Simulation summary

crystal; symmetry; case; lab value; theory; WF [eV]
Zr4ScN4(310) slab; I4/m; -; -; DFT (r2SCAN); 2.64
Au7Pd(110) slab; Fm-3m; -; -; DFT (r2SCAN); 5.07
In5RhLa(113) slab; P4/mmm; -; -; DFT (r2SCAN); 3.78
Ga3RhYGe(116) slab; I4/mmm; -; -; DFT (r2SCAN); 4.15
Ti4V3; R-3m; (01-15) surface; -; DFT (r2SCAN); 3.56
Sr2PdGa3; P-6m2; (11-24) surface; -; DFT (r2SCAN); 3.24
Nb3Te(110) slab; Pm-3n; -; -; DFT (r2SCAN); 3.91
AlReGe(110) slab; I4mm; -; -; DFT (r2SCAN); 4.36
Pd8Ge; I4/mmm; (100) surface; -; r2SCAN+rVV10; 4.94
fcc La; Fm-3m; (100) surface; La (P63/mmc): work function 3.5 eV (photoelectric measurement); DFT (r2SCAN); 2.71
NbZrSi(210) slab; Pnma; -; -; DFT (r2SCAN); 4.21
PdFe5(131) slab; Cmmm; -; -; DFT (r2SCAN); 4.65
In2CuBa8(201) slab; C2/m; -; -; r2SCAN+rVV10; 2.35
Al5Ag3Ba(021) slab; Cmcm; -; -; DFT-PBEsol; 3.49
ScBiSe(110) slab; P4/nmm; -; -; DFT (r2SCAN); 3.79
GaBa4O(010) slab; P2_1/m; -; -; DFT (r2SCAN); 2.05